{"compound": "HfMoGa", "space_group": "P4/nmm", "method": "HISS", "cell volume per atom [Å³ per atom]": 17.2}
{"compound": "Pd2CuIn", "space_group": "P4/mmm", "method": "HSE06", "cell volume per atom [Å³ per atom]": 15.4}
{"compound": "SrSnF6", "space_group": "#225", "method": "HSE06", "cell volume per atom [Å³ per atom]": 21.2}
{"compound": "In4BiSb3", "space_group": "I4mm", "system": "at 2 GPa", "method": "HSE06", "cell volume per atom [Å³ per atom]": 27.8}
{"compound": "SiP", "space_group": "P-3m1", "method": "LDA", "cell volume per atom [Å³ per atom]": 19.2, "lab value": "SiP (Cmc21): volume 20.64 Å³/atom (293 K, diffraction)"}
{"compound": "B3N2As", "space_group": "#156", "method": "BEEF-vdW", "cell volume per atom [Å³ per atom]": 8.5}
{"compound": "In5GaNP4As", "space_group": "#146", "method": "MACE-MPA-0+D3(BJ) (machine-learned potential)", "cell volume per atom [Å³ per atom]": 23.1}
{"compound": "SnSi3", "space_group": "#115", "system": "-1.5% uniaxial strain along [100]", "method": "r2SCAN", "cell volume per atom [Å³ per atom]": 23.2}